Simulation summary

When monoclinic Pt3PdGeSi3 [Pm, No. 6] ((010) plane strained biaxially by +3%, remaining dimensions unchanged) is calculated with GGA-PBE, the DOS within ~0.2 eV of E_F is 0.285 states/eV per atom, the total energy per atom referenced to zero strain is 27.62 meV per atom and the ⟨σ_∥⟩ (tension positive) is 8.623 GPa. When trigonal In2AlAs3 [P3m1, No. 156] is calculated with GW (G₀W₀@PBE), the computed direct gap E_g,dir is 0.770 eV. When SnSi3C4 [Amm2] (-0.8% uniaxial strain along [100]) is calculated with GFN1-xTB (tight binding) (remark: without LO-TO splitting), the top zone-centre optical mode is 814 cm-1. When tetragonal La4Ni3O10 (uniaxial strain ε = +1% along [001]) is calculated with GGA-PBEsol, the unit-cell parameter a is 3.788 angstrom, the c is 27.71 angstrom, the theoretical density is 7.449 g/cm3, the average nearest-neighbor distance is 2.069 angstrom, the minimum first-shell distance around O is 1.894 angstrom and the longest O–neighbour distance in the first coordination sphere is 2.106 angstrom. Experiment gives unstrained La4Ni3O10 (Fmmm) a density of 7.16 g/cm³ (powder, 298 K, from literature cell parameters, X-ray density). Experiment gives unstrained La4Ni3O10 (I4/mmm) a = 3.843, c = 27.942 Å (single crystal, 301.15 K, single-crystal X-ray diffraction). We ran PET-OMat-S (machine-learned potential) on rhombohedral PtPdMn4 [R-3m, No. 166] (remark: not the ground state) and found that its heat of formation is 0.2 eV/atom. We ran PBEsol+D3 on β-Si3N4 [P63/m] (remark: doubtful: it includes the strain energy of another functional's geometry) and found that its heat of formation is -1.4 eV/atom. When it is measured, the formation enthalpy is -828 kJ/mol (powder, 298.15 K, fluorine combustion calorimetry). We ran LAK on rhombohedral Mg2HfGeO6 [R3, No. 146] and found that its computed bandgap is 4.7 eV. We ran GGA-PBE on monoclinic In2PAs [Cm, No. 8] (uniaxial strain ε = +2% along [100]) and found that its longest P–neighbour distance in the first coordination sphere is 2.621 angstrom and its average strain perpendicular to the loading direction is -0.514 %.